Computed values

crystal	space group	method	result	measured
VP5O15	Pc	r²SCAN+rVV10	energy above the convex hull 121 meV per atom; cohesive energy 5.26 eV/atom; volumetric mass density 2.79 g/cc	-
tetragonal BaPt₂S₃	P4₁2₁2, no. 92	HSE06 hybrid DFT	calculated minimum vertical gap between the valence and conduction bands 2.28 eV; calculated SOC-corrected band gap 2.06 eV; calculated lowest direct energy gap with spin–orbit effects 2.20 eV	-
monoclinic MgCoF₅	P2₁/c, no. 14	HSE06 hybrid DFT	calculated minimum vertical gap between the valence and conduction bands 4.08 eV	-
orthorhombic Cu₃MnO₆	Cmmm, no. 65	r²SCAN+U	magnetic moment 0.0 μB/atom	-
tetragonal IrPtZn₅	P4/mmm, no. 123	r2SCAN meta-GGA	⟨q_Bader⟩(Ir) -1.15 e; ⟨q_Bader⟩(Pt) -1.06 e; ⟨q_Bader⟩(Zn) 0.44 e	-
TlMgPO4·6H2O	Pmn21	r²SCAN shifted to the HSE06 gap with spin–orbit coupling	long-wavelength refractive index 1.60; ε∞ 2.57; refractive index at 589 nm 1.62; optical birefringence (λ → ∞) 0.007; birefringence at 589 nm 0.007; Abbe number 48	-
cubic MoSI	F-43m, no. 216	r2SCAN meta-GGA	energy spacing of the two uppermost valence bands 0.00 eV	-
triclinic Fe₅Nb(PO₄)₆	P1, no. 1	r²SCAN+U	nearest-neighbour bond length d(P–O) 1.50 Å; nearest-neighbour bond length d(Fe–O) 1.91 Å; nearest-neighbour bond length d(Nb–O) 1.91 Å	-
Ta2P	Pnnm	r2SCAN meta-GGA	atomic volume 16 Å3/atom	-
Ti5Al2Sn	I4/mmm	r2SCAN meta-GGA	⟨q_Bader⟩(Ti) 0.68 e; ⟨q_Bader⟩(Al) -0.85 e; ⟨q_Bader⟩(Sn) -1.71 e	-
Hf3Zr5N8	R-3m	r2SCAN meta-GGA	unscreened Drude plasma energy 7.56 eV; minimum principal-axis bare plasma energy ħω_p,min 7.17 eV; energy of the lowest plasmon mode 3.35 eV; width of the transparent window on the high-energy side of the plasmon 0.01 eV; localised surface plasmon Q factor (−ε1/ε2) for 633 nm light 8.1; αs (opaque sample) 11 %	-
tetragonal CaMg₃Au₄	P4/mmm, no. 123	r2SCAN meta-GGA	number of electrons in occupied 5d states per Au atom 9.8; occupied Au 5d band center relative to the Fermi level -4.89 eV	-
monoclinic Hf₂Au₆In	C2/m, no. 12	r2SCAN meta-GGA	atomic volume 19 Å3/atom	-
C2H3N	Cmc21	r²SCAN+rVV10	heat of formation 0.0 eV/atom	-
monoclinic Y₃Ga₈	C2/m, no. 12	r2SCAN meta-GGA	density of electronic states at εF 0.23 per eV per atom	-
cubic LiTaF₆	Fm-3m, no. 225	r2SCAN meta-GGA	CBM effective mass 11.00 mₑ	-
monoclinic Ca₃BiP	C2/m, no. 12	r²SCAN+rVV10	number of electrons in occupied 6s states per Bi atom 1.8; DOS-weighted average of E − E_VBM over occupied Bi 6s states -10.25 eV; number of electrons in occupied 6p states per Bi atom 4.9; DOS-weighted average of E − E_VBM over occupied Bi 6p states -1.66 eV; number of electrons in occupied 3p states per P atom 4.9; DOS-weighted average of E − E_VBM over occupied P 3p states -1.87 eV	-
monoclinic RbCu₂ICl₂	P2₁/m, no. 11	r²SCAN+rVV10	me* (6° from [100]) 0.35 mₑ; b-axis electron effective mass 0.44 mₑ; effective electron mass at 6° to the ab-plane normal 0.52 mₑ	-
RbHo2Cu3S5	Cmcm	r2SCAN meta-GGA	elastic stiffness constant C11 137 GPa; elastic stiffness constant C12 47.1 GPa; elastic stiffness constant C13 15.2 GPa; elastic stiffness constant C22 107 GPa; elastic stiffness constant C23 29.8 GPa; elastic stiffness constant C33 117 GPa	-
Y3C2Sb	P63/mmc	r2SCAN meta-GGA	occupied Sb 5p band center relative to the Fermi level -2.35 eV	-
CaSn5	Cmmm	r2SCAN meta-GGA	density of electronic states at εF 0.46 per eV per atom	-
C8H12CdN10O2	Cc	r²SCAN+rVV10	average Bader volume per Cd atom 15.2 Å^3; average Bader volume per C atom 7.5 Å^3; average Bader volume per O atom 17.5 Å^3; average Bader volume per N atom 13.4 Å^3; average Bader volume per H atom 6.4 Å^3	-
orthorhombic PtAuZn	Amm2, no. 38	r2SCAN meta-GGA	heat of formation -0.3 eV/atom	-
La2MoO6	C2/c	HSE06 hybrid DFT	calculated minimum vertical gap between the valence and conduction bands 3.77 eV; calculated SOC-corrected band gap 3.72 eV	La2MoO6 (I-42m): band gap = 3.65 eV (powder, absorption edge from reflection spectrum)
monoclinic Ag₂ZrSe₂S	C2/m, no. 12	r2SCAN meta-GGA	CBM effective mass 1.70 mₑ	-
triclinic Sr₂AgCuF₈	P-1, no. 2	r²SCAN+U	magnetic moment 0.0 μB/atom	-
ZnBeSi2O6	Ibam	HSE06 hybrid DFT	calculated minimum vertical gap between the valence and conduction bands 6.44 eV; calculated SOC-corrected band gap 5.99 eV	-
tetragonal Cs₄GaCl₅	I4, no. 79	r²SCAN+rVV10	energy spacing of the two uppermost valence bands 1.25 eV	-
tetragonal LaCo₂SiP	I4mm, no. 107	r2SCAN meta-GGA	number of electrons in occupied 5d states per La atom 2.4; occupied La 5d band center relative to the Fermi level -3.06 eV; number of electrons in occupied 4f states per La atom 0.2; occupied La 4f band center relative to the Fermi level -2.13 eV; number of electrons in occupied 3d states per Co atom 8.0; occupied Co 3d band center relative to the Fermi level -2.04 eV	-
orthorhombic Ca(N₃)₂	Fddd, no. 70	r²SCAN shifted to the HSE06 gap	long-wavelength refractive index 1.93; ε∞ 3.71; refractive index at 589 nm 1.98; optical birefringence (λ → ∞) 0.673; birefringence at 589 nm 0.740; Abbe number 24	-
tetragonal MgNi₉Al₂	P4/mmm, no. 123	r²SCAN with spin–orbit coupling	magnetic anisotropy constant K 0.019 MJ/m³; E_MAE 0.0017 meV per magnetic atom; magnetization due to electron spin 0.27 T	-
rhombohedral LaY₂Cu₂Ga₂	R-3m, no. 166	r2SCAN meta-GGA	number of electrons in occupied 3d states per Cu atom 9.7; occupied Cu 3d band center relative to the Fermi level -3.13 eV; number of electrons in occupied 4s states per Ga atom 1.2; occupied Ga 4s band center relative to the Fermi level -6.42 eV; number of electrons in occupied 4p states per Ga atom 2.7; occupied Ga 4p band center relative to the Fermi level -1.81 eV	-